Computed values

r²SCAN predicts that monoclinic LiBe4In4Al5Si6N20 (Pc) has a volume of 10 Å³/atom. r²SCAN predicts that hexagonal Ba2CrRuO6 (P6_3mc) has a volume of 13 Å³/atom. r2SCAN+rVV10 gives HfSnMoTe6 (P3) a volume of 31 Å³/atom. r²SCAN predicts that monoclinic Ga2TiO5 (C2/c) has a volume of 10 Å³/atom. r²SCAN gives FeAuSi2 (P21) a volume of 14 Å³/atom. r2SCAN+rVV10 gives Pt4CuSb3 (R-3m) a volume of 19 Å³/atom. r²SCAN predicts that InSi (P-3m1) has a volume of 24 Å³/atom. r2SCAN+rVV10 gives monoclinic Fe2SeS2 (P2_1/c) a volume of 18 Å³/atom. r²SCAN predicts that FeN (F-43m) has a volume of 11 Å³/atom. When FeN (F-43m) is measured, the volume is 9.99 Å³/atom (diffraction). r2SCAN+rVV10 predicts that 1T-Sc2CCl2 (P-3m1) has a volume of 18 Å³/atom. r2SCAN+rVV10 predicts that TlSe-type InGaTe2 (I4/mcm) has a volume of 30 Å³/atom. r²SCAN gives orthorhombic RbNaRuO4 (Pnna) a volume of 15 Å³/atom. r²SCAN predicts that tetragonal Sr5GeAs2 (I4/mmm) has a volume of 40 Å³/atom. HSE06+D3 predicts that PdTe7O15 (P1) has a volume of 15 Å³/atom. r2SCAN+rVV10 gives tetragonal Cd4AsPI2 (I-42m) a volume of 32 Å³/atom. r2SCAN+U+rVV10 gives MnSnVO6 (P21212) a volume of 10 Å³/atom.